DFT results

thortveitite-type Ge₂In₂O₇ was studied in r²SCAN+rVV10, where its calculated energy gap equals 2.7 eV. As measured, it has a band gap of 4.43 eV.
The (001) surface of Na4CuSc2In3ZrS12 [P2/m] was studied in the study of adsorption in HSE06+D4 (starting from r²SCAN+rVV10's structures), where its adsorption energy E_ads of CO calculated using HSE06 with the D4 dispersion correction equals -0.11 eV.
Within r²SCAN+rVV10, orthorhombic AlMg₆SbTe₇Zn [No. 31] is found to have a magnetic moment of 0.0 μ_B/atom.
Within r2SCAN meta-GGA, AgMgPO4·H2O [Pc] is found to have an EST(h⁺) of 0.87 eV and a self-trapped hole level depth of 2.17 eV.
Within HSE06 hybrid DFT, triclinic Ca₂Hf₃O₈ [No. 2] is found to have a formation energy of -3.4 eV atom⁻¹.
monoclinic KO₇P₂Rh [No. 14] was studied in r²SCAN+rVV10, where its average volume per atom equals 13 Å3/atom.
Within r2SCAN meta-GGA, tetragonal Ni₂Sn₅ [No. 87] is found to have a formation energy of -0.1 eV atom⁻¹.
trigonal CHf₂I₂ [No. 165] was studied in r²SCAN+rVV10, where its crystal density equals 9.08 g/cm3, its decomposition energy (negative if stable) equals 65 meV per atom, its crystal binding energy relative to isolated atoms equals 5.77 eV atom⁻¹ and its DOS at EF equals 0.13 per eV per atom.
Within r²SCAN+rVV10, Pd8Au7In3 [Cmmm] is found to have a formation energy of -0.4 eV atom⁻¹.
The (203̄) facet of monoclinic CuNaS₂ [No. 12] was studied in r2SCAN meta-GGA, where its electron work function equals 5.2 eV.
The (011̄2) facet of rhombohedral F₆NiSi [No. 148] was studied in r²SCAN+U+rVV10, where its surface energy γ equals 0.7 J/m2.
orthorhombic O₃Rb₂Si [No. 63] was studied in r2SCAN meta-GGA, where its average volume per atom equals 18 Å3/atom. Experiment gives O3Rb2Si (P21/c) a volume of 19.01 Å³/atom (diffraction).
Within HSE06 hybrid DFT, rhombohedral H₆N₃Y [No. 148] is found to have a calculated Eg (direct) of 4.81 eV.
Within r2SCAN meta-GGA, the (0001) facet of hexagonal S₃Ta₂ [No. 194] is found to have an electron work function of 5.2 eV.
Within r2SCAN meta-GGA, tetragonal BrCs₂ [No. 136] is found to have a crystal density of 2.80 g/cm3, a crystal binding energy relative to isolated atoms of 2.19 eV atom⁻¹ and a DOS at EF of 0.44 per eV per atom.
tetragonal AlFe₂V [No. 123] was studied in r2SCAN meta-GGA, where its formation energy equals -0.3 eV atom⁻¹.